crystal  space group  system  theory  remark  result  observed
Zn2In3AlO8  R-3m  neutral Al on the In site (Al_{In}), 28-atom simulation cell, with respect to the elemental phases  r2SCAN  -  formation enthalpy -3.52 eV  -
Cs2Sn2O3  R-3m  neutral Cs vacancy (site 1 of 2), 28-atom cell, from the pure elements  HSE06  doubtful: it includes the strain energy of another functional's geometry  formation enthalpy 2.80 eV  -
NaO  Cmce  (110) surface, 10.7 Å film  WC  -  theoretical E_g 1.92 eV  -
Mn2CoIn  F-43m  neutral Mn vacancy (V_{Mn}) (next to 4 Co and 4 Mn), 32-atom simulation cell, with respect to the elemental phases  AM05  doubtful: it includes the strain energy of another functional's geometry  formation enthalpy 1.99 eV  -
YCo2BGe  I4mm  -  MACE-MPA-0 (machine-learned potential)  without LO-TO splitting  highest-frequency Γ mode without LO–TO splitting 447 cm-1  -
TiMoAuAl  Pmmm  -  r2SCAN  -  lattice constant a 3.430 angstrom; unit-cell parameter b 4.100 angstrom; c-axis length 4.428 angstrom  -
Mg3In2Ga  -  slab cut parallel to the (010) plane, film thickness ca. 14 Å, Miller indices {110} in the underlying tetragonal lattice, Ge substitution at the outermost Ga positions  HISS  doubtful  E_vac − E_F 3.80 eV  -
Y2Au4ZnGa3  P-4m2  neutral Au vacancy (V_{Au}) (site 3 of 3), 30-atom simulation cell, with respect to the elemental phases  PET-OMAD-S (machine-learned potential)  -  formation enthalpy 1.42 eV  -
pyrite-type PtO2(001)  -  9.8 Å thick film  PBEsol  -  E_vac − E_F 6.30 eV  -
KGeVCl6  P312  -  PBEsol  -  atomic volume 27.5 A^3/atom  -
In3Al3P2As4  C222  neutral Al on the In site (Al_{In}) (next to 2 As and 2 P), 24-atom simulation cell  r2SCAN50  -  theoretical widest gap in the density of states around E_F 4.210 eV; theoretical E_gap (HOMO-LUMO) 4.210 eV  -
Rh12Ti3Al  Fmm2  -  r2SCAN  -  average DOS within approximately ±0.4 eV of the Fermi level 0.923 states/eV per atom; energy of mixing ΔE_mix (reference states: Rh3Al and Rh3Ti, both in space group Pmmn) 5.201 meV atom⁻¹  -
VMnIr2  P4/mmm  neutral Ir vacancy (Vac_{Ir}), 32-atom simulation cell  BEEF-vdW  doubtful  average DOS within approximately ±0.4 eV of the Fermi level 0.918 states/eV per atom; spin polarization around the Fermi energy -27.70 %; total spin magnetic moment of the cell 15.97 μB; largest local spin magnetic moment μ_spin 2.679 μB  -
RhCu2  P-3m1  -  HSE06  -  average DOS within approximately ±0.2 eV of the Fermi level 0.497 states/eV per atom; avg. Fermi velocity v_F 6.152 10⁵ m/s  -
Y4RuIr2  R-3m  neutral Y vacancy (V_{Y}) (7-fold site), 28-atom simulation cell, with respect to the elemental phases  PBEsol  -  formation enthalpy 4.25 eV  -
Pd3S  Cmcm  P substitutional on S (P_{S}), doped with 12.5% phosphorus  HSEsol  -  average DOS within approximately ±0.4 eV of the Fermi level 0.299 states/eV per atom  -
CaHgBr2(11-20)  R-3m  6.2 Å thick film  HSE12s+SOC  -  theoretical E_g 3.44 eV  -
In2Sn7  P-31m  -  BEEF-vdW  -  average DOS within approximately ±0.2 eV of the Fermi level 0.459 states/eV per atom  -
ZrSnS2Se2  P-3m1  Hf substituting for Sn, 1 in 4  rVV10  -  substitutional energy -3.06 eV  -
PrC3O6H3  R3m  -  PBEsol+SOC  -  largest local spin magnetic moment μ_spin 1.849 μB; magnitude of the largest atomic orbital magnetic moment 1.134 μB  -
PuSe  Fm-3m  W substitutional on Pu (W_{Pu}), 1 in every 16 substituted  r2SCAN  -  average DOS within approximately ±0.4 eV of the Fermi level 1.535 states/eV per atom; spin polarization around the Fermi energy 87.74 %; total spin magnetic moment of the cell 87.35 μB; largest local spin magnetic moment μ_spin 5.288 μB  -
Rb2HfF6  P-3m1  -  PBEsol  -  atomic volume 17.2 A^3/atom  volume = 17.43 Å³/atom (diffraction)
CsRbCaCl4(100)  I4mm  10.6 Å thick film  HSE06  -  ionisation energy 7.03 eV  -
FrLi2As  Pmmn  -  PET-MAD-S 1.6 (machine-learned potential)  -  E_f -0.67 eV/atom  -